First-principles data

formula; space group; case; theory; remark; result; expt.
manganese silicon nitride (MnSiN2); Cm; -; DFT (PBEsol); -; volume per atom 9.5 Å³ per atom; MnSiN2 (Pna21): volume = 10.89 Å³/atom (diffraction)
ordered Hf0.5Zr0.5S2; P-3m1; uniaxially strained by -4.5% along [1-100]; LDA (VWN); doubtful: the gap is so narrow that the bands may be inverted; m_e* 0.40 mₑ; -
MoAg; R-3m; -; PW91; doubtful: it includes the strain energy of another functional's geometry; formation energy 0.53 eV/atom; -
BInP2; P-4m2; +3% equibiaxial strain in (001); GW (G0W0 from PBE); -; calculated minimum direct energy gap 0.926 eV; -
K2AgGaH6; Fm-3m; at 6 GPa; DFT (PBEsol); -; DOS within ~0.2 eV of E_F 0.091 states/eV per atom; -
SnSi3; P-4m2; -; MS2; -; volume per atom 23.3 Å³ per atom; -
CdHgZnSe3; P3m1; -; DFT (PBEsol); without LO-TO splitting; highest Γ-point phonon frequency 216 cm⁻¹; -
Ga2InP3; I-4m2; shear strain of +4.5% between the [100] and [001] directions; DFT (PBEsol); doubtful; m_e* 0.19 mₑ; -